Simulation summary

zinc-blende cuprous bromide; DFT (r2SCAN); E_form -0.34 eV/atom [measured: formation enthalpy -104.6 kJ/mol (298 K)]
thallium lead iodide (space group Cmcm); PBE+D3 (remark: D3 may have made this false); a 4.655 Å; lattice constant b 15.072 Å; cell length c 12.056 Å [measured: a = 4.622, b = 14.871, c = 11.814 Å (295 K, powder X-ray diffraction, on the paper's own axes)]